Computed values

| crystal | space group | system | theory | remark | result | experiment |
|---|---|---|---|---|---|---|
| SrGaSiH | #156 | biaxial ε_∥ = -2%, (0001) plane | PBE | - | reciprocal of the direction-averaged inverse hole effective mass 0.186 mₑ; strain energy E_s 8.674 meV per atom; mean in-plane normal stress in the tension-positive convention -3.507 GPa | - |
| zinc blende ZnSe | - | - | PBEsol | - | reciprocal of the direction-averaged inverse hole effective mass 0.220 mₑ | hole mass 0.6 m_e (zincblende, 300 K) |
| 3C-carborundum | - | +2% uniaxial strain parallel to [110] | GFN1-xTB (tight binding) | - | reciprocal of the direction-averaged inverse hole effective mass 0.731 mₑ; strain energy E_s 4.826 meV per atom; stress along the uniaxial loading direction (positive for tension) 6.835 GPa | unstrained SiC (3C, F-43m): hole mass 0.45 m_e |
| B3 aluminium antimonide | - | - | PBEsol | - | reciprocal of the direction-averaged inverse hole effective mass 0.174 mₑ; Voigt–Reuss–Hill shear modulus 29.17 GPa; modulus of elasticity (Hill average) 74.10 GPa; C11 80.73 GPa; C12 40.17 GPa | hole mass 0.4 m_e (mean value), shear modulus 32.5 GPa (isotropic average), Young's modulus 83 GPa (polycrystal, 298 K), C11 87.7 GPa, C12 44.25 GPa (zincblende, 300 K) |
| cristobalite-type boron arsenate | #82 | - | r2SCAN | doubtful | reciprocal of the direction-averaged inverse hole effective mass 2.132 mₑ | - |
| B4 zinc monoxide | - | biaxial ε_∥ = -1.5%, (0001) plane | PBEsol | - | reciprocal of the direction-averaged inverse hole effective mass 0.409 mₑ; Voigt–Reuss–Hill shear modulus 38.11 GPa; modulus of elasticity (Hill average) 105.7 GPa; C11 204.8 GPa; C12 132.3 GPa | unstrained ZnO (P63mc): Young's modulus 123 GPa, C11 210 GPa (single crystal), C12 121.1 GPa (single crystal); unstrained ZnO (wurtzite, P63mc): hole mass 0.59 m_e; unstrained ZnO (zincite, P63mc): shear modulus 44.2 GPa (polycrystal, 298 K, 99% dense, ultrasonic interferometry) |
| rock salt lead monoselenide | - | - | WC | - | reciprocal of the direction-averaged inverse hole effective mass 0.109 mₑ | hole mass 0.34 m_e (weighted average) |
| RbInTe2 | #140 | - | WC | - | reciprocal of the direction-averaged inverse hole effective mass 0.681 mₑ | - |
| AlGaP2 | R3m | - | r2SCAN | - | reciprocal of the direction-averaged inverse hole effective mass 0.283 mₑ | - |
| wurtzite boron monophosphide | #186 | - | PBE | - | reciprocal of the direction-averaged inverse hole effective mass 0.365 mₑ | - |
| c-boron nitride | - | +1.2% uniaxial strain parallel to [110] | non-SCC DFTB (tight binding) | - | reciprocal of the direction-averaged inverse hole effective mass 0.637 mₑ; strain energy E_s 1.808 meV per atom; stress along the uniaxial loading direction (positive for tension) 7.473 GPa | - |
| antifluorite dilithium sulfide | - | - | PBE | - | reciprocal of the direction-averaged inverse hole effective mass 0.718 mₑ | - |